Calculated properties

Calculations on t-selenium (-2.4% equibiaxial strain in (10-10)) with DFT (LDA) yield a theoretical smallest valence-to-conduction band gap at the same k-point of 0.642 eV. In the lab, unstrained Se (P3221) shows a smallest direct gap of 1.95 eV (at an unstated temperature).
Calculations on AuH4BiO4 [P2/m] with PBE+D3(BJ) yield a theoretical smallest valence-to-conduction band gap at the same k-point of 2.603 eV.
Calculations on γ-Si3N4 [Fd-3m] (+1.5% biaxial strain in the (001) plane, other dimensions held) with HSE06@PBE yield a theoretical smallest valence-to-conduction band gap at the same k-point of 4.517 eV. Experiment gives unstrained Si3N4 (cubic spinel, Fd-3m) a band gap of 4.8 eV (powder, soft X-ray absorption and emission spectroscopy).
Calculations on Ba2CaB2O6 [C2/m] (-3% biaxial (001) strain at constant perpendicular cell length) with PBE+D4 yield a theoretical smallest valence-to-conduction band gap at the same k-point of 4.220 eV.
With HSE06@PBE, we obtain for Zn2Ta2O7 [C2/m] a theoretical smallest valence-to-conduction band gap at the same k-point of 5.423 eV.
With HSE06@PBE, we obtain for WMo3S8 [Cm] (+2% uniaxial strain parallel to [010]) a theoretical smallest valence-to-conduction band gap at the same k-point of 1.774 eV.
Calculations on AlF3 [Pm-3m] (+2% biaxial strain in the (001) plane) with GW (G0W0@PBE) yield a theoretical smallest valence-to-conduction band gap at the same k-point of 13.00 eV. Experiment gives unstrained AlF3 (R-3c) a band gap of 11.0 eV (approximate value).
With DFT (LDA), we obtain for cubic double perovskite Ba2YBiO6 (pressure: 2.5 GPa) a theoretical smallest valence-to-conduction band gap at the same k-point of 2.694 eV.
With r2SCANh, we obtain for Cd2Zn2Se2TeS [P3m1] a theoretical smallest valence-to-conduction band gap at the same k-point of 0.854 eV.
With GW (G0W0@PBE), we obtain for Ga3PAsSb [Cm] a theoretical smallest valence-to-conduction band gap at the same k-point of 0.933 eV.
Calculations on SrTaSbO6 [F-43m] with HSE03 yield a theoretical smallest valence-to-conduction band gap at the same k-point of 4.400 eV.
With SCAN, we obtain for Mg2SSe [P3m1] a theoretical smallest valence-to-conduction band gap at the same k-point of 3.384 eV.
Calculations on GeHf2O6 [C2] with AM05 yield a theoretical smallest valence-to-conduction band gap at the same k-point of 4.373 eV.
With PBE+D3, we obtain for In2Ga3PAs4 [R3m] (pressure: 6 GPa) a theoretical smallest valence-to-conduction band gap at the same k-point of 0.398 eV.
With PW91, we obtain for HfSiO4 [Cmmm] (at 3 GPa) a theoretical smallest valence-to-conduction band gap at the same k-point of 1.962 eV.
With AM05, we obtain for w-aluminum nitride a theoretical smallest valence-to-conduction band gap at the same k-point of 4.184 eV. In experiments on it, the band gap is 6.2 eV (wurtzite, 298 K).